Computed values

Within GGA-PBE, praseodymium oxide bromide in P4/nmm is found to have an atomic volume of 24.7 A^3/atom. In experiments on it, the volume is 20.59 Å³/atom (293 K, diffraction).
Within r²SCAN, AgInTe2 in Fm-3m is found to have an atomic volume of 26.2 A^3/atom. In the lab, AgInTe2 (I-42d) shows a volume of 33.02 Å³/atom (diffraction).
Li5AlSi2 in P-4m2 was studied in GGA-PBE, where its atomic volume equals 14.3 A^3/atom.
Hf4Rh3B3 in Pm-3m was studied in r²SCAN, where its atomic volume equals 14.8 A^3/atom.
KSi2BS6 in P1 was studied in r²SCAN, where its atomic volume equals 21.0 A^3/atom.
NiFeS15 in P1 was studied in GGA-PBE, where its atomic volume equals 30.5 A^3/atom.
phosphorus(V) sulfide in R-3 was studied in r²SCAN+D4, where its atomic volume equals 26.7 A^3/atom.
Mn2MoN3 in P63/mmc was studied in r²SCAN, where its atomic volume equals 9.7 A^3/atom.